Computed values

We ran PBE0 on Ba1 Ho2 O5 Zn1 [No. 62] (remark: 4f levels left out) and found that its calculated minimum vertical gap between the valence and conduction bands is 5.44 eV. Measurements on Sn2P2Se6 (P21/c) find a band gap of 1.73 eV (single crystal). We ran r2SCANh on tin selenohypodiphosphate (Sn2P2Se6) [No. 14] and found that its calculated minimum vertical gap between the valence and conduction bands is 2.18 eV. When potassium triniobate (KNb3O8) [No. 63] (geometry optimized with r2SCAN) is calculated with r2SCANh, the calculated minimum vertical gap between the valence and conduction bands is 4.07 eV. Measurements on Ga2Se3 (Cc) find a band gap of 1.98 eV (β, 300 K, electrical). When monoclinic gallium(III) selenide (geometry optimized with r2SCAN) is calculated with GLLB-SC, the calculated minimum vertical gap between the valence and conduction bands is 2.25 eV. In experiments on CaF2 (Fm-3m), the smallest direct gap is 12.1 eV (far-UV reflectance). We ran HSE06 hybrid DFT on fluorite calcium fluoride and found that its calculated minimum vertical gap between the valence and conduction bands is 9.62 eV. We ran G0W0@r2SCAN, plus r2SCAN's shift by spin-orbit coupling on α-BaZn2As2 (geometry optimized with r2SCAN) and found that its calculated minimum vertical gap between the valence and conduction bands is 0.88 eV. Experimentally, Tm2ZnS4 (Pnma) has a band gap of 3.6 eV (olivine type). When Tm2ZnS4 [Pnma] (on the r2SCAN structure) is calculated with HSE06 hybrid DFT (remark: 4f levels left out), the calculated minimum vertical gap between the valence and conduction bands is 3.37 eV. In experiments on MnBr2 (P-3m1), the band gap is 5.1 eV (film, 2 layers, 1.7 K, scanning tunnelling spectroscopy). When MnBr2 [P-3m1] is calculated with MS2, the calculated minimum vertical gap between the valence and conduction bands is 2.87 eV.